rock-salt NaBr (Fm-3m, #225) | HSE06+D3 | enthalpy of formation: -1.78 eV per atom; vs expt.: formation enthalpy -359.9 kJ/mol (298 K, thermochemical tables)
beta1-Ni3Si | optB86b-vdW | lattice parameter a: 3.487 Å; vs expt.: a = 3.497 Å (L1_2)
IrSe2 (Pnma, #62) | DFT-HSE06 | enthalpy of formation: -0.50 eV per atom
Li2EuGeS4 (I-42m, #121) | DFT-PBEsol | m_spin(Eu): 6.76 μB
Ba2GdInSe5 (Cmc2_1, #36) | DFT-r2SCAN | calculated E_g^dir: 1.52 eV; vs expt.: band gap 2.24 eV (diffuse reflectance)
LaVI5O16 (P2_1/c, #14) | BLYP | total magnetic moment per atom: 0.04 Bohr magnetons per atom
α-Sn | vdW-DF3-opt2 | lattice parameter a: 6.594 Å; vs expt.: a = 6.489 Å (α)
full-Heusler Rh2MnSn | revPBE | volume: 15.8 Å3/atom; vs expt.: volume 15.20 Å³/atom (diffraction)
Cs2AgSbCl6 double perovskite | BEEF-vdW | volume: 33.2 Å3/atom; vs expt.: volume 30.32 Å³/atom (213 K, diffraction)
chalcopyrite ZnSnP2 (I-42d, #122) | B3LYP | high-frequency dielectric constant: 10.1; vs expt.: electronic permittivity 8.08 (chalcopyrite, 300 K)
CsGeI3 (R3m) | revPBE+D3 | volume: 42.3 Å3/atom; vs expt.: volume 42.79 Å³/atom (293 K, diffraction)
rock-salt YSb (Fm-3m, #225) | r2SCAN+D4 | B_0: 65 GPa; vs expt.: bulk modulus 58 GPa